Computed values

With PBE, we obtain for wurtzite SiC (+1.5% biaxial strain in the (0001) plane, other dimensions held) (remark: without LO-TO splitting) a highest zone-center phonon of 799 cm-1. Experiment gives unstrained SiC (3-layer polytype, F-43m) a highest zone-centre phonon of 795 cm⁻¹ (Raman). With r2SCAN, we obtain for HfZr3O8 (#12) an electron effective mass of 0.90 m_e. With LDA, we obtain for thiospinel CoNi2S4 (at 12 GPa) a density of states within about 0.4 eV of the Fermi level of 0.447 states/eV per atom. With PET-OMAD-S+D3(BJ) (machine-learned potential), we obtain for CdSnS2 (R3m) a lowest optical phonon at the zone centre (negative if imaginary) of 43.91 cm⁻¹. Calculations on InAl2As3 (#156) with PBEsol yield a hole mass (harmonic mean over directions) of 0.184 m_e. Calculations on wurtzite GaSb (P63mc) (+2.4% uniaxial strain along [11-20]) with PBEsol yield a lowest optical phonon at the zone centre (negative if imaginary) of 36.22 cm⁻¹. Calculations on SnGeSe4 (#10) (-1.5% biaxial strain in the (100) plane) with PBE+D3(BJ) yield a longest distance from Ge to its first shell of neighbours of 2.589 Å and a strain normal to the (100) plane of 2.024 %. Calculations on Li2SrTa2Se7 (I4/mmm) with MACE-MPA-0 (machine-learned potential) (remark: without LO-TO splitting) yield a highest zone-center phonon of 319 cm-1. Calculations on Ca2PbO4 (#55) with TPSS yield a theoretical band gap of 1.68 eV. As measured, Ca2PbO4 (Pbam) has an optical gap of 2.94 eV (from a Tauc plot, at an unstated temperature, by diffuse reflectance, on a powder). Calculations on TaNb2VO10 (Amm2) (+2% biaxial strain in the (100) plane, other dimensions held) with PBE yield a theoretical band gap of 1.64 eV. Calculations on Ba2FeNbO6 (#123) with PBE yield a density of states within about 0.2 eV of the Fermi level of 0.241 states/eV per atom, a spin polarisation near the Fermi level of -51.41 % and a largest spin moment on one atom of 3.551 μB. With PBEsol, we obtain for CuIn5Se8 (#111) (+1% biaxial strain in the (001) plane) a strain normal to the (001) plane of -1.083 %. With B3LYP, we obtain for WS3 (#130) a theoretical band gap of 1.98 eV. With optB88-vdW, we obtain for WVS2Se2 (#187) a density of states within about 0.2 eV of the Fermi level of 0.396 states/eV per atom, a spin polarisation near the Fermi level of -46.66 % and a largest spin moment on one atom of 0.710 μB. With PBE, we obtain for La2MnGa10 (#139) a lattice constant a of 4.343 Å and a lattice constant c of 27.48 Å. With PW91, we obtain for ZrS (P4/nmm) a theoretical band gap of 0.00 eV. Experimentally, ZrS (NaCl type, Fm-3m) has a band gap of 0 eV (a metal, no gap). With MACE-MPA-0 (machine-learned potential), we obtain for Be2CrCo (#225) a volume of 9.5 Å³/atom. With LDA, we obtain for WMoTe4 (#187) (-1.6% biaxial strain in the (0001) plane) a theoretical smallest direct gap of 1.044 eV. Calculations on SnSi3C2Ge2 (#38) (at 6 GPa) with PBE+D3 yield a density of states within about 0.2 eV of the Fermi level of 0.193 states/eV per atom. Calculations on β-MnO2 (#136) (-1.5% biaxial strain in the (100) plane) with PBE yield a volume of 9.3 Å³/atom. Experiment gives unstrained MnO2 (P42/mnm) a volume of 9.25 Å³/atom (diffraction). With r2SCAN, we obtain for a 2D sheet of WMoS2Se2 an electron effective mass of 0.41 m_e. With PBEsol, we obtain for TaMoS4 (#187) (+1.5% biaxial strain in the (0001) plane) a density of states within about 0.2 eV of the Fermi level of 0.399 states/eV per atom. Calculations on Fe (#229) (+0.8% biaxial strain in the (001) plane) with MACE-MPA-0 (machine-learned potential) yield an energy relative to the unstrained cell of 1.320 meV/atom and a mean in-plane stress, positive in tension of 2.214 GPa. Calculations on YGaO3 (#155) (R32 order with 71% unlike pairs) with MACE-MPA-0 (machine-learned potential) yield a volume of 12.5 Å³/atom.